CsCl-type LaAg | LAK | bulk modulus: 47 GPa; vs measured: bulk modulus 48.9 GPa (270 K, from measured elastic constants)
YCu2 [Imma] | LDA | lattice constant a: 4.169 Å | lattice constant b: 6.647 Å | lattice constant c: 7.138 Å; vs measured: a = 4.308, b = 6.891, c = 7.303 Å (diffraction, on the paper's own axes)
V2GeC MAX phase | r²SCAN0 | volume: 11 Å³/atom
manganocolumbite (MnNb2O6) | revPBE | spin moment of Mn: 4.07 μB
Nd2Te3 [Pnma] | rev-vdW-DF2 | volume: 32 Å³/atom; vs measured: volume 31.72 Å³/atom (153 K, diffraction)
Gd(NO3)(OH)2 [P21] | r²SCAN0 | formation energy: -1.6 eV/atom
LaIr2 [Fd-3m] | optB86b-vdW | formation energy: -0.7 eV/atom
half-Heusler LiZnP | vdW-DF3-opt2 | formation energy: -0.6 eV/atom
In6S7 [P21/m] | r²SCANh | theoretical band gap: 0.9 eV; vs measured: band gap 0.64 eV (single crystal, electrical conductivity and Hall coefficient against temperature)
MAX-phase Cr2AlC | PBE | formation energy: -0.2 eV/atom
RbPSe6 [Pca21] | AM05 | formation energy: -0.4 eV/atom
Cd4P2I3 [Pbca] | PBE | lattice constant a: 12.787 Å | lattice constant b: 13.229 Å | lattice constant c: 12.897 Å; vs measured: a = 12.654, b = 12.89, c = 12.725 Å (diffraction, on the paper's own axes)
Rb2Zn3(SeO3)4 [P21/c] | BLYP | theoretical band gap: 4.0 eV
rhombohedral SbI3 [R-3] | PBE | lattice constant a: 7.674 Å | lattice constant c: 23.209 Å; vs measured: a = 7.48 Å (BiI3 type)
orthorhombic ZnSb [Pbca] | PBE0 | bulk modulus: 55 GPa; vs measured: bulk modulus 54.75 GPa (single crystal, 300 K, Hill average of ultrasonic elastic constants)
SbSBr [Pnma] | r²SCAN+rVV10 | cohesive energy: 2.97 eV per atom
Pb3(B3O7)(NO3) [Pnma] | BEEF-vdW | formation energy: -1.6 eV/atom
α-Li2IrO3 | revPBE+D3 | lattice constant a: 4.938 Å | lattice constant b: 8.934 Å | lattice constant c: 5.057 Å | cell angle β: 108.78 degrees; vs measured: a = 5.17, b = 8.937, c = 5.123 Å (powder XRD, on the paper's own axes)
rock-salt TiN [Fm-3m] | vdW-DF-cx (remark: the same as without the splitting, since it is a metal in vdW-DF-cx) | highest phonon at Γ with LO-TO splitting: 537 cm⁻¹
ScCu2 [I4/mmm] | LDA | volume: 14 Å³/atom
Zr3Al [Pm-3m] | BLYP | formation energy: -0.3 eV/atom
cubic Sb2O3 | vdW-DF2 | volume: 20 Å³/atom; vs measured: volume 17.10 Å³/atom (diffraction)
α-Na2MoO4 | r2SCAN | volume: 13 Å³/atom; vs measured: volume 13.50 Å³/atom (298 K, diffraction)
orthorhombic K3SbS4 | HSEsol | volume: 29 Å³/atom; vs measured: volume 29.12 Å³/atom (diffraction)